Calculations on ordered Mg0.75Zn0.25O [Pm-3m, #221] (uniaxial strain ε = -1.2% along [111]) with GW (G0W0@PBE) yield a computed minimum direct band gap of 5.509 eV.
With r²SCAN+rVV10, we obtain for CrWVN3 [P3m1, #156] an average DOS within approximately ±0.2 eV of the Fermi level of 0.625 states/eV per atom.
With PBEsol, we obtain for PbAgCa2 [Amm2, #38] (in the unit cell of Ca2AgSn) an average DOS within approximately ±0.2 eV of the Fermi level of 0.478 states/eV per atom and an average Fermi velocity of 4.329 10⁵ m/s.
Calculations on BaPbTi2O6 [P4/mmm] with AM05 yield a computed Eg of 1.84 eV.
With PBEsol, we obtain for calcium disilicide [I4/mmm, #139] an average DOS within approximately ±0.2 eV of the Fermi level of 0.352 states/eV per atom, an average Fermi velocity of 9.669 10⁵ m/s, an isotropically averaged Drude plasma energy of 7.389 eV, an intraband plasma frequency ωp (E ∥ c) of 4.432 eV, an orientationally averaged ρλ figure of merit of 10.40 10⁻¹⁶ Ω m² and a basal-plane resistivity scaling figure of merit (ρ0λ) of 8.265 10⁻¹⁶ Ω m².
With PBE+SOC, we obtain for rock-salt rubidium bromide a hole effective mass (harmonic mean over directions) of 1.466 m_0.
With PBEsol, we obtain for rock-salt tin selenide a theoretical density of 6.242 g/cm^3, a mean nearest-neighbour distance of 2.974 Å, an a-axis lattice constant of 5.947 Å and a mean bond length between the Se site and its 6 nearest neighbours of 2.974 Å. In experiments on it, a = 6.02 Å (halite, 298 K). In experiments on SnSe (orthorhombic, Pnma), the density is 6.19 g/cm³.
With HSE06@PBE, we obtain for HfGeSi2N4O2 [P1, #1] a computed minimum direct band gap of 5.114 eV.
With HSE06@PBE, we obtain for ordered Al0.75Ga0.25N [P3m1, #156] (+4.5% [1-100]/[0001] shear strain) a computed minimum direct band gap of 4.412 eV. Experiment gives Al0.75Ga0.25N (alloy, P63mc) a band gap of 5.2 eV (film, doped, 295 K, photoluminescence).
Calculations on AgCuNi2O4 [P63/mmc] with r2SCAN yield a maximum site-projected spin moment of 1.160 μ_B.
With LDA, we obtain for In4GaAlP6 [Cm] a computed minimum direct band gap of 1.060 eV.
Calculations on TiAlHf2C4 [Pmmm, #47] (+1% strain along the [100] axis, no transverse cell relaxation) with LDA yield an average DOS within approximately ±0.2 eV of the Fermi level of 0.329 states/eV per atom, a strain energy of 1.330 meV per atom and a uniaxial stress σ (positive in tension) of 4.249 GPa.
With PET-MAD-S 1.6 (machine-learned potential), we obtain for AuIn4 [Ccce] (+1% biaxial strain in the (010) plane) a strain energy of 0.788 meV per atom and an average in-plane stress (tensile positive) of 0.488 GPa.
With LDA, we obtain for a freestanding sheet of arsenic triselenide an ionization potential of 4.98 eV.
Calculations on AgHZnP2O7 [P-1, #2] with HSE06@PBE yield a computed Eg of 4.45 eV.
With PET-OMAD-S (machine-learned potential), we obtain for Hg2PbSeTe2 [Imm2, #44] (remark: without LO-TO splitting) a highest phonon wavenumber at q = 0 (without LO–TO splitting) of 140 cm-1.
With PBE, we obtain for Ag6STeI2 [C2] a formation energy of -0.13 eV per atom.
With PBEsol, we obtain for Hf3Ti3N4O6 [Cm] a hole effective mass (harmonic mean over directions) of 1.532 m_0.
Calculations on GaPdLiH6 [P-31c, #163] with WC yield an average DOS within approximately ±0.4 eV of the Fermi level of 0.128 states/eV per atom.
Calculations on Hf2BiKSe6 [P4/mmm, #123] with PBEsol (remark: doubtful: it includes the strain energy of another functional's geometry) yield a formation energy of -0.85 eV per atom.
With WC, we obtain for h-scandium nitride [P63/mmc, #194] (-3% strain along the [0001] axis, no transverse cell relaxation) (remark: doubtful: it includes the strain energy of another functional's geometry) a strain energy of 16.48 meV per atom.
With PBEsol, we obtain for ordered In0.5Ga0.5As0.5Sb0.5 [Pmm2, #25] an a-axis lattice constant of 4.286 Å, a b-axis lattice constant of 4.324 Å, a c-axis lattice parameter of 6.130 Å, a theoretical density of 5.573 g/cm^3 and a mean nearest-neighbour distance of 2.582 Å.
With LDA, we obtain for Ti3WO8 [Cm, #8] (-2.4% (001) biaxial strain) (remark: doubtful: the cell's symmetry or starting geometry may have kept it from a lower structure) a volume per atom of 10.9 Å3/atom.
With LDA, we obtain for InAl6YN8 [C2/m, #12] (at 12 GPa) a computed Eg of 2.28 eV.
With SevenNet-l3i5 (machine-learned potential), we obtain for LiAu3O2 [R-3m] a polycrystalline shear modulus in the Voigt-Reuss-Hill approximation of 9.56 GPa, a Hill-averaged Young's modulus of 27.30 GPa, an elastic stiffness c11 of 80.17 GPa, an elastic stiffness c12 of 56.53 GPa, an elastic stiffness c13 of 55.92 GPa and an elastic stiffness c33 of 73.44 GPa.
Calculations on SiWO5 [Amm2, #38] with PBEsol yield a volume per atom of 11.4 Å3/atom.
With PBEsol, we obtain for V2Hf3 [P3m1, #156] a formation energy of 0.27 eV per atom.
With SevenNet-l3i5 (machine-learned potential), we obtain for NaSeH [Pbcm] (remark: without LO-TO splitting) a highest phonon wavenumber at q = 0 (without LO–TO splitting) of 2233 cm-1.
With PET-OMat-S (machine-learned potential), we obtain for chalcopyrite ZnGeAs2 [I-42d] (+0.5% uniaxial strain along [001]) (remark: without LO-TO splitting) a highest phonon wavenumber at q = 0 (without LO–TO splitting) of 257 cm-1. When unstrained ZnGeAs2 (I-42d) is measured, the highest zone-centre phonon is 276 cm⁻¹ (room-temperature micro-Raman).
Calculations on ordered Hf0.25Zr0.25Ti0.5O2 [C2/m, #12] (uniaxial strain ε = -0.75% along [001]) with PBE yield an a-axis lattice constant of 9.542 Å, a b-axis lattice constant of 6.247 Å, a c-axis lattice parameter of 4.715 Å, a theoretical density of 5.830 g/cm^3, a mean nearest-neighbour distance of 1.999 Å and a shortest center-to-vertex distance in the Hf coordination polyhedron of 2.067 Å.
Calculations on tetragonal lead titanate with PBEsol yield a volume per atom of 12.6 Å3/atom. Experiment gives it a volume of 12.68 Å³/atom (298 K, diffraction).
Calculations on BaPbS2 [R-3m] (-2% uniaxial strain along [11-20]) with PET-OMAD-S (machine-learned potential) yield a volume per atom of 28.7 Å3/atom.